Experimentally, Cl6FeK3Na (R-3c) has a volume of 26.28 Å³/atom (diffraction). Calculations on Cl6FeK3Na [C2/m, No. 12] with r2SCAN+U+rVV10 yield a volume of 40.0 Å³/atom.
With HSE, we obtain for Sr2AlOsO6 [Fm-3m] a volume of 11.4 Å³/atom.
With r2SCAN+rVV10, we obtain for Al3F12H6NaO2 [Pmna, No. 53] a volume of 10.3 Å³/atom.
With HSEsol, we obtain for I2NbS2 [C2/m, No. 12] a volume of 29.5 Å³/atom.
Experimentally, La2MoO6 (I-42m) has a volume of 14.85 Å³/atom (diffraction). With GGA-PBE, we obtain for La2MoO6 [Fm-3m, No. 225] a volume of 13.2 Å³/atom.
With r2SCAN+rVV10, we obtain for F3Mn3O3V [R3, No. 146] a volume of 11.7 Å³/atom.
Calculations on TiTa4W3 [Im-3m] (no spin) with r²SCAN yield a volume of 17.0 Å³/atom.
Calculations on CeF6Mg [P21/c, No. 14] with r2SCAN+U yield a volume of 16.4 Å³/atom.
With r2SCAN+rVV10, we obtain for zero-dimensional perovskite Br6Cs4Sn a volume of 41.5 Å³/atom.
Calculations on GeTaW6 [I4/mcm, No. 140] with r²SCAN yield a volume of 16.1 Å³/atom.
With r²SCAN, we obtain for Ti2MnFeCo4 [P4/mmm] a volume of 12.5 Å³/atom.
When O3Re (Pm-3m) is measured, the volume is 13.02 Å³/atom (diffraction). With GGA-PBE, we obtain for cubic O3Re [Pm-3m, No. 221] a volume of 13.4 Å³/atom.
Calculations on F6Mn2Ni [P42/mnm, No. 136] with r²SCAN yield a volume of 12.3 Å³/atom.
With r²SCAN, we obtain for BaC4CdCu2N4 [P4/mmm, No. 123] a volume of 19.8 Å³/atom.
With r²SCAN, we obtain for C4MoScTiV [P3m1, No. 156] a volume of 10.3 Å³/atom.
With GGA-PBE, we obtain for sulvanite-type Cu3NbTe4 [P-43m] a volume of 27.1 Å³/atom.